Benchmark for (I2)(AsF6) (C2/m)

Volume. In the lab it is 19.58 Å³/atom (diffraction). Calculations give 18.95 Å³/atom with r2SCAN+rVV10.